Computed values

[r2SCAN meta-GGA] ordered In₂Si₁.₅Ge₀.₅O₇ (space group #166): onset of strong absorption (10 per μm) = 4.573 eV, reflectance at 589 nm = 10.92 %, refractive index at 589 nm = 1.987, extinction coefficient at 589 nm = 0.000, refractive index at 193 nm = 2.272, extinction coefficient at 193 nm = 0.428
[HSE06 hybrid DFT] Cs₂InH₄F (space group #123): onset of strong absorption (10 per μm) = 4.871 eV, reflectance at 589 nm = 6.438 %, refractive index at 589 nm = 1.680, extinction coefficient at 589 nm = 0.000, refractive index at 193 nm = 1.705, extinction coefficient at 193 nm = 0.560
[HSE06 hybrid DFT] CuPt-ordered In₀.₅Ga₀.₅As (space group #160): onset of strong absorption (10 per μm) = 2.115 eV, reflectance at 589 nm = 35.98 %, refractive index at 589 nm = 3.942, extinction coefficient at 589 nm = 0.456, refractive index at 193 nm = 1.611, extinction coefficient at 193 nm = 2.833
[DFT (PBEsol)] SbAlO3 (space group Cm), on the lattice of SbGaO3: onset of strong absorption (10 per μm) = 3.563 eV, reflectance at 589 nm = 16.72 %, refractive index at 589 nm = 2.384, extinction coefficient at 589 nm = 0.000, refractive index at 193 nm = 1.908, extinction coefficient at 193 nm = 1.763
[DD-PBE0] Rb₃ScF₆ (space group #225): onset of strong absorption (10 per μm) = 12.43 eV, reflectance at 589 nm = 2.304 %, refractive index at 589 nm = 1.358, extinction coefficient at 589 nm = 0.000, refractive index at 193 nm = 1.397, extinction coefficient at 193 nm = 0.000
[QSGW] PbGe₃Te₄ (space group #160): onset of strong absorption (10 per μm) = 1.264 eV, reflectance at 589 nm = 53.30 %, refractive index at 589 nm = 5.124, extinction coefficient at 589 nm = 2.527, refractive index at 193 nm = 0.846, extinction coefficient at 193 nm = 1.991
[r2SCAN meta-GGA] double perovskite Sr2AlTaO6 (space group Fm-3m), +0.5% biaxial strain in the (110) plane: onset of strong absorption (10 per μm) = 4.848 eV, reflectance at 589 nm = 12.64 %, refractive index at 589 nm = 2.103, extinction coefficient at 589 nm = 0.000, refractive index at 193 nm = 1.643, extinction coefficient at 193 nm = 0.792
[DFT (PBEsol)] ordered Sc₀.₂Al₀.₈N (space group #71), -3.6% biaxial strain in the (001) plane: onset of strong absorption (10 per μm) = 3.854 eV, reflectance at 589 nm = 20.90 %, refractive index at 589 nm = 2.682, extinction coefficient at 589 nm = 0.065, refractive index at 193 nm = 2.844, extinction coefficient at 193 nm = 0.715 [measured: Sc0.2Al0.8N (wurtzite, P63mc): refractive index = 2.124 (film, at 1550 nm, in the basal plane, prism coupling)]
[r2SCAN meta-GGA] SrO₂ (space group #62), +1.6% biaxial strain in the (001) plane: onset of strong absorption (10 per μm) = 6.501 eV, reflectance at 589 nm = 6.931 %, refractive index at 589 nm = 1.715, extinction coefficient at 589 nm = 0.000, refractive index at 193 nm = 1.957, extinction coefficient at 193 nm = 0.141
[TASK] ordered AlSb₀.₅P₀.₅ (space group #122), at 2 GPa: onset of strong absorption (10 per μm) = 3.456 eV, reflectance at 589 nm = 23.78 %, refractive index at 589 nm = 2.904, extinction coefficient at 589 nm = 0.032, refractive index at 193 nm = 1.772, extinction coefficient at 193 nm = 2.897
[DFT (PBEsol)] Cu2InAlSe4 (space group C2): onset of strong absorption (10 per μm) = 1.597 eV, reflectance at 589 nm = 30.34 %, refractive index at 589 nm = 2.949, extinction coefficient at 589 nm = 1.157, refractive index at 193 nm = 2.046, extinction coefficient at 193 nm = 2.343
[DSH] Na₂CuPS₄ (space group #121): onset of strong absorption (10 per μm) = 3.592 eV, reflectance at 589 nm = 15.86 %, refractive index at 589 nm = 2.323, extinction coefficient at 589 nm = 0.000, refractive index at 193 nm = 2.443, extinction coefficient at 193 nm = 0.955
[evGW0@r²SCAN] ordered Cs₀.₅Rb₀.₅O₄Br₀.₅Cl₀.₅ (space group #160): onset of strong absorption (10 per μm) = 10.18 eV, reflectance at 589 nm = 3.791 %, refractive index at 589 nm = 1.484, extinction coefficient at 589 nm = 0.000, refractive index at 193 nm = 1.555, extinction coefficient at 193 nm = 0.000
[r2SCAN meta-GGA] Cs₅AuO₂Te (space group #123), +0.75% uniaxial strain along [001]: onset of strong absorption (10 per μm) = 2.724 eV, reflectance at 589 nm = 12.78 %, refractive index at 589 nm = 2.113, extinction coefficient at 589 nm = 0.022, refractive index at 193 nm = 1.440, extinction coefficient at 193 nm = 0.933
[rSCAN] Cs₂GeClBr₃ (space group #71): onset of strong absorption (10 per μm) = 1.985 eV, refractive index at 589 nm = 2.234, refractive index at 193 nm = 1.577, extinction coefficient at 193 nm = 0.484
[MS1] In₃Al₃P₂As₄ (space group #156): onset of strong absorption (10 per μm) = 2.350 eV, reflectance at 589 nm = 32.06 %, refractive index at 589 nm = 3.589, extinction coefficient at 589 nm = 0.263, refractive index at 193 nm = 1.344, extinction coefficient at 193 nm = 2.588
[PBE0] MgZnGa2Al2O8 (space group Imm2), -1.5% biaxial strain in the (001) plane, other dimensions held: onset of strong absorption (10 per μm) = 7.173 eV, reflectance at 589 nm = 6.863 %, refractive index at 589 nm = 1.710, extinction coefficient at 589 nm = 0.000, refractive index at 193 nm = 1.961, extinction coefficient at 193 nm = 0.017
[HSE06 hybrid DFT] YGeTaO6 (space group P312), -3% biaxial strain in the (0001) plane, other dimensions held: onset of strong absorption (10 per μm) = 6.128 eV, reflectance at 589 nm = 10.93 %, refractive index at 589 nm = 1.988, extinction coefficient at 589 nm = 0.000, refractive index at 193 nm = 2.839, extinction coefficient at 193 nm = 0.454
[HSEsol] Rb₂Ag₂ZrSe₄ (space group #21), at 4 GPa: onset of strong absorption (10 per μm) = 3.281 eV, reflectance at 589 nm = 19.09 %, refractive index at 589 nm = 2.552, extinction coefficient at 589 nm = 0.000, refractive index at 193 nm = 1.982, extinction coefficient at 193 nm = 1.081
[mBJ] rock-salt SnTe (space group #225), +1% uniaxial strain along [111]: onset of strong absorption (10 per μm) = 0.822 eV, reflectance at 589 nm = 72.81 %, refractive index at 589 nm = 3.049, extinction coefficient at 589 nm = 5.334, refractive index at 193 nm = 1.515, extinction coefficient at 193 nm = 1.702 [measured: unstrained SnTe (rock salt, Fm-3m): refractive index = 6.5 (300 K)]
[HSE06 hybrid DFT] MoO₃ (space group #9): onset of strong absorption (10 per μm) = 4.356 eV, reflectance at 589 nm = 17.65 %, refractive index at 589 nm = 2.449, extinction coefficient at 589 nm = 0.000, refractive index at 193 nm = 1.325, extinction coefficient at 193 nm = 2.084 [measured: MoO3 (Pnma): refractive index = 2.3]
[mBJ] Na2Li2TiS2O2 (space group C2/m), at 16 GPa: onset of strong absorption (10 per μm) = 2.144 eV, reflectance at 589 nm = 23.72 %, refractive index at 589 nm = 2.836, extinction coefficient at 589 nm = 0.397, refractive index at 193 nm = 1.969, extinction coefficient at 193 nm = 0.953
[HSE06 hybrid DFT] MgGa2SnN4 (space group Amm2): onset of strong absorption (10 per μm) = 3.648 eV, refractive index at 193 nm = 2.831, extinction coefficient at 193 nm = 0.685
[rev-vdW-DF2] Ca2Li2STeF2 (space group P4mm): onset of strong absorption (10 per μm) = 3.524 eV, reflectance at 589 nm = 17.21 %, refractive index at 589 nm = 2.418, extinction coefficient at 589 nm = 0.000, refractive index at 193 nm = 1.761, extinction coefficient at 193 nm = 1.773